Computed values

ordered LiHg0.5Cd0.5 (#225) by linear response in r2SCAN => e-ph coupling parameter λ from the r²SCAN meta-GGA 0.59
GaF3 (#167), gap: HSE06, wavelength: 589, thickness: 500 by an independent-particle absorption spectrum (r2SCAN, shifted to HSE06's gap) => Abbe's number 99.9
cubic ZrSrO3 (#221) by r2SCAN+rVV10 => volume 14 A^3/atom; vs measured: ZrSrO3 (Pnma): volume 13.79 Å³/atom (diffraction)
GaCsO2 (#8) by r2SCAN => ε_inf 2.81, wavenumber of the lowest optical phonon at the Γ point 12 cm^-1, highest optical phonon frequency for q → 0 including the nonanalytic term 847 cm^-1
Na3ScB2O6 (#164) by r2SCAN, of the electrons alone, at long wavelengths => refractive index 1.654, linear birefringence 0.117
Rh3Os3Pr2B4 (#191) by r2SCAN+rVV10 => largest intraband plasma frequency 4.79 eV, ratio of the highest to the intermediate plasma energy ħω_p 2.1
W2LuLaN6 (#7) by r2SCAN+rVV10 => volume 12 A^3/atom
Ag2BaGe2 (#139) by r2SCAN, from the optical spectrum => intraband plasma frequency 5.16 eV
C15 Pt2Y by r2SCAN, for the best-conducting or the mean polarisation => energy of the first plasmon for the polarisation of highest conductivity or averaged over polarisations 12.03 eV
UCsO3Cl (#12) by r2SCAN => total magnetic moment per atom 0.0 μB per atom
Mn2KPSe (#107) by r2SCAN+rVV10 (remark: or more) => maximum eigenvalue of the hole effective-mass tensor 50 m₀
Ni2Ac3Ca2N3 (#65) by r2SCAN => ΔE_f -0.8 eV atom⁻¹
SrPdBi (Pnma) by r2SCAN+rVV10 => ΔE_f -0.8 eV atom⁻¹
Ga2ErCa3 (#26) by PBEsol, at 300 K with vibrations => PBEsol volume at 300 K including vibrational effects 27.11 A^3/atom
ZnMoO4 (P2/c) by r2SCAN+rVV10 => total magnetic moment per atom 0.0 μB per atom
Zn3Sr3Sb4 (#220) by r2SCAN+rVV10 => wavenumber of the lowest optical phonon at the Γ point 53 cm^-1, highest optical phonon frequency for q → 0 including the nonanalytic term 180 cm^-1
SrGe3 (#221) by r2SCAN, for the best-conducting or the mean polarisation => energy of the first plasmon for the polarisation of highest conductivity or averaged over polarisations 15.06 eV
SnPtSc (#62) by r2SCAN => ρ_calc 9.98 g/cm^3, decomposition energy (negative if stable) 83 meV/atom, cohesive energy 5.32 eV atom⁻¹, density of states at the Fermi level 0.48 per eV per atom
MoScC2 (#194) by r2SCAN => ΔE_f -0.5 eV atom⁻¹
LiMgAlO3 (C2/m) by HSE06 => volume 8 A^3/atom
Ti3ZnC (Pm-3m), wavelength: 633, thickness: 10 by PBEsol, for the best-conducting or the mean polarisation (remark: above a zero of ε1 at 0.59 eV that is too damped to count) => energy of the first plasmon for the polarisation of highest conductivity or averaged over polarisations 15.69 eV
2H-TaS2 by r2SCAN => lowest of the three principal plasma energies 1.21 eV, planar-surface α_s 70 %, plasmonic figure of merit −ε′/ε″ at 1550 nm 0.15, reflectivity at 1550 nm 73 %, difference in reflectivity between polarization directions at a wavelength of 1550 nm 43 points, intermediate principal plasma energy normalized to the largest 1
TbBS3 (#33) by r2SCAN => volume 19 A^3/atom; vs measured: volume 19.09 Å³/atom (298 K, diffraction)
ReGdH9 (#187) by r2SCAN => ρ_calc 7.01 g/cm^3, decomposition energy (negative if stable) 44 meV/atom, cohesive energy 3.16 eV atom⁻¹, density of states at the Fermi level 0.06 per eV per atom
CdNaP (#62) by HSE06 => calculated bandgap energy 0.9 eV
LiVP (P4/nmm) by PBEsol => total magnetic moment per atom 0.0 μB per atom
TlGeI2Br (Cm) by r2SCAN+rVV10 => calculated bandgap energy 0.8 eV
Pd2SrSi2 (#129) by PBEsol => ρ_calc 6.56 g/cm^3, density of states at the Fermi level 0.46 per eV per atom
InCd (#123) by r2SCAN => ΔE_f 0.0 eV atom⁻¹
Ra2SbI (R-3m) by r2SCAN+rVV10 => volume 49 A^3/atom
Nb2PdS6 (#12) by r2SCAN+rVV10, from the Fermi surface => average plasma frequency 1.65 eV
Mg11Sr4Li5P4 (#129) by r2SCAN => ΔE_f -0.6 eV atom⁻¹